Simulation summary

formula & space group & system & lab value & method & remark & maximum zone-center phonon frequency (no LO-TO splitting) [cm⁻¹] \\
\hline
NbCoCuAl & F-43m & - & - & DFT (PBEsol) & without LO-TO splitting & 305 \\
monoclinic ordered K0.5Rb0.5IO3 & Pm, No. 6 & - & - & hybrid DFT (HSE06) & without LO-TO splitting & 833 \\
CrB-type NbB & Cmcm, No. 63 & ε_biax = +4.5% in the (010) plane, all other strains zero & - & DFT (r2SCAN) & without LO-TO splitting & 505 \\
La2Ir2Ni & Immm & +4.5% biaxial strain in the (001) plane, other dimensions held & - & DFT (r2SCAN) & without LO-TO splitting & 175 \\
tetragonal Ni1 Ti2 & I4/mcm, No. 140 & cell parameters taken from Hf2Ni & - & HSE12s & without LO-TO splitting & 196 \\
tetragonal Mg2 Pd1 & I4/mmm, No. 139 & - & - & BEEF-vdW & without LO-TO splitting & 292 \\
In4AlP2Sb3 & R3m & - & - & BEEF-vdW & without LO-TO splitting & 405 \\
triclinic As1 F4 & P1, No. 1 & under 6 GPa pressure & - & rVV10 & without LO-TO splitting & 707 \\
RhNiZn2 & P4/mmm & - & - & hybrid DFT (HSE06) & without LO-TO splitting & 268 \\
orthorhombic Gd1 O3 Sc1 & Pnma, No. 62 & [100] axis strained by +3%, remaining dimensions unchanged & unstrained Gd1 O3 Sc1 (Pnma): highest zone-centre phonon = 669 cm⁻¹ (single crystal, polarized Raman scattering at room temperature) & hybrid DFT (HSE06) & without LO-TO splitting & 637 \\
RhNi3 & I4/mmm & - & - & hybrid DFT (HSE06) & doubtful: the cell isn't fully relaxed; without LO-TO splitting & 261 \\
monoclinic O3 Se1 & P21/c, No. 14 & - & - & HSE06+D3(BJ) & without LO-TO splitting & 1096 \\
tetragonal Mg1 O6 Sc2 Si1 & I4/m, No. 87 & - & - & MACE-MPA-0 (machine-learned potential) & without LO-TO splitting & 907 \\
orthorhombic Ba2 Ge1 S4 & Ama2, No. 40 & cell parameters taken from Ba2SiS4 & - & DFT (PBEsol) & without LO-TO splitting & 380 \\
tetragonal scheelite BiVO4 & - & uniaxially strained by -1% along [001] & unstrained BiVO4 (C2/c): highest zone-centre phonon = 831 cm⁻¹ (295 K, Raman scattering) & DFT (r2SCAN) & without LO-TO splitting & 825 \\
monoclinic Cd1 Pb1 Sn2 Te4 & P2/m, No. 10 & - & - & DFT-LDA & without LO-TO splitting & 121 \\